formula  symmetry  system  experiment  method  remark  result
rhombohedral PbSnSTe  #160  -  -  MACE-MPA-0 (machine-learned potential)  -  volume 31 Å³/atom
MoCrSi2  P21  -  -  r²SCAN  -  lattice constant a 4.721 Å; lattice constant b 4.733 Å; lattice constant c 4.722 Å; density 6.426 g/cm³; mean distance to the nearest neighbour 2.363 Å; β of the conventional cell 90.72 °
orthorhombic PtNiSi2  #26  (010)-oriented surface, 17.6 Å thick film  -  PBE  -  surface energy 2.0 J/m2
SnCSi4  Cm  -  -  PBEsol  -  volume 19 Å³/atom
L12 Pd3Au  -  (111)-oriented surface, 9.1 Å thick film  -  PBEsol  -  mean distance to the nearest neighbour 2.760 Å; distance between the film's outermost nuclei 6.910 Å; shortest distance between two atoms 2.756 Å
orthorhombic CoFe  #65  (010)-oriented surface, 11.9 Å thick film  -  PET-OMat-S (machine-learned potential)  -  surface energy 2.3 J/m2
rhombohedral CoAg  #166  (10-10)-oriented surface, 4.6 Å thick film  -  BLYP  -  work function 4.1 eV
akimotoite (MgSiO3)  #148  (0001)-oriented surface, 9.1 Å thick film  bulk MgSiO3 (enstatite, Pbca): band gap = 8.8 eV (300 K, normal-incidence specular reflectance)  PBEsol  -  calculated band gap 4.1 eV
monoclinic MnV3Al2B4  #8  -  -  MACE-MPA-0 (machine-learned potential)  -  bulk modulus 235 GPa
β-Sn3N4  -  (0001)-oriented surface, 3.5 Å thick film  -  PBE  -  surface energy 0.8 J/m2
ZnSiN2  R3m  (11-20) surface, 4.6 Å film  -  HSE06@PBE  -  calculated band gap 2.3 eV
Ga2AlInO6  R3  Cd substituting for Ga (site 2 of 2), 1 in 8  -  PBEsol  -  net spin moment of the cell 0.998 μB; largest spin moment on one atom 0.086 μB
Ta2MoSi6  C222  -  -  PET-MAD-S 1.6 (machine-learned potential)  -  formation energy -0.4 eV/atom
InN  F-43m  -  band gap = 0.61 eV (zincblende, direct)  HSE06  -  calculated smallest direct gap 0.483 eV
monoclinic ZrSe2  #14  (100)-oriented surface, 12.8 Å thick film  -  LDA  doubtful: it includes the strain energy of another functional's geometry  surface energy 0.6 J/m2
L12 LaSn3  Pm-3m  (111) surface, 13.7 Å film  -  PW91  doubtful  density of states within about 0.2 eV of the Fermi level 0.487 states/eV per atom
hexagonal WSn2  #180  (0001)-oriented surface, 15.0 Å thick film  -  PBEsol+SOC  doubtful: it includes the strain energy of another functional's geometry  surface energy 1.0 J/m2
1T-HfS2  #164  -  a = 3.635 Å (CdI2 type)  r2SCAN+D3(BJ)  -  lattice constant a 3.630 Å; lattice constant c 5.880 Å
rhombohedral Sc2InAl2N5  #160  substitutional zinc impurity at the indium site, 1 in every 4 substituted  -  PBE  doubtful: it includes the strain energy of another functional's geometry  substitution energy -0.1 eV
monoclinic BiSbSeTe2  #12  two-dimensional structure, 1-layer-thick film  -  HSE06@PBE  -  calculated band gap 1.2 eV
Li2CuW2O8  P-1  -  volume = 10.64 Å³/atom (diffraction)  LDA+U  -  volume 10 Å³/atom
GaSbP6  R3m  under +2% of biaxial strain in the (0001) plane (on the ordered crystal's own axes)  -  PBEsol  -  lattice constant a 7.413 Å; lattice constant c 9.600 Å
Fe2PtNi  Pmmm  (110) surface, 6.4 Å film  -  WC  -  density of states within about 0.2 eV of the Fermi level 0.903 states/eV per atom; spin polarisation near the Fermi level -63.48 %; largest spin moment on one atom 2.996 μB
ScInSi2O7  C2  Pb substituting for In, 1 in 4  -  PET-OMat-S+D3(BJ) (machine-learned potential)  -  substitution energy 2.0 eV
orthorhombic PdNi2  #71  -  -  MEAM (force field)  -  volume 12 Å³/atom
cubic ordered Sc0.75In0.25N  #221  -  -  PBEsol  -  elastic Debye temperature 735.8 K
AlCu  P-1  Ag substituting for Cu (site 1 of 3), 6.67% Ag  -  PBE  -  density of states within about 0.4 eV of the Fermi level 0.196 states/eV per atom
δ′-NbN  -  neutral niobium vacancy, 36-atom cell, Nb-rich growth conditions  -  r²SCAN  -  formation energy 2.4 eV
rocksalt PbSe  -  neutral native lead interstitial, simulation box of 32 atoms  -  HSE06  doubtful  net spin moment of the cell 2 μB
orthorhombic ordered InP0.4As0.6  #44  neutral native indium interstitial, simulation box of 30 atoms  -  PBE  -  calculated gap between filled and empty levels 0.000 eV
NaHg  -  slab model of the (001) surface, roughly 8 Å in thickness, outermost Hg sites occupied by Pb  -  PBE  -  mean distance to the nearest neighbour 3.119 Å; height between the outermost atoms 6.067 Å; distance from a replaced site to the nearest atom of the rest of the film 3.131 Å
rhombohedral GeBiSbTe4  #160  neutral tellurium-on-antimony antisite defect, 28-atom simulation cell, with respect to the elemental phases  -  r²SCAN  doubtful: it includes the strain energy of another functional's geometry  formation energy 1.0 eV